Calculated properties

DFT-LDA run on MoVS₂Se₂ (No. 187), cell parameters taken from MoReS₂Se₂ finished: total magnetic moment per atom = 0.06 μB per atom
SevenNet-l3i5 (machine-learned potential) run on MgHfTa₂O₈ (No. 5) finished: average volume per atom = 11.3 Å³ per atom
HSE06@PBE run on ferroelectric sodium nitrite, uniaxial [010] strain of -0.8% finished: calculated min. direct gap = 4.619 eV [measured: unstrained NaNO2 (Imm2): optical gap 3.14 eV (293.15 K, optical absorption edge)]
PBE+D3(BJ) run on In4S3Te3 (Cm), -3% biaxial strain in the (100) plane finished: distance from S to its farthest first-shell neighbor = 2.668 Å, strain perpendicular to the (100) plane = 2.826 %